| Crystal | Space group | Theory | Remark | Bulk modulus [GPa] | lab value |
|---|---|---|---|---|---|
| cubic Hf3N4 | I-43d | r²SCAN+rVV10 | - | 234 | bulk modulus 250 GPa (cubic Th3P4 type, approximate, preliminary, pressure derivative fixed at 4) |
| rock-salt lanthanum monotelluride | No. 225 | r²SCAN+rVV10 | - | 61 | bulk modulus 60.6 GPa |
| GdPdBi | F-43m | DFT-r2SCAN | - | 84 | - |
| fluorite thorium oxide | - | HSEsol | - | 215 | bulk modulus 198 GPa (high-pressure experiment) |
| cubic molybdenum | No. 229 | BEEF-vdW | - | 257 | bulk modulus 263 GPa (bcc, polycrystal) |
| orthorhombic RTP | No. 33 | rev-vdW-DF2 | - | 85 | - |
| rock-salt TaC | Fm-3m | MS2 | - | 348 | bulk modulus 330 GPa |
| γ-Ni31Si12 | - | HSEsol | - | 236 | - |
| matlockite-type lead bromide fluoride | - | RPBE | it relaxed far from the starting structure | 8 | - |
| zircon gadolinium orthovanadate | - | r²SCAN+D4 | - | 137 | bulk modulus 114.6 GPa (powder, ultrasonic measurements) |
| GGG (GGG) | - | optB88-vdW | - | 159 | bulk modulus 171.9 GPa (garnet, single crystal, 298 K, Hill average of single-crystal constants, adiabatic, ultrasonic pulse) |
| Bi4Ge3O12 | I-43d | DFT (LDA) | - | 65 | - |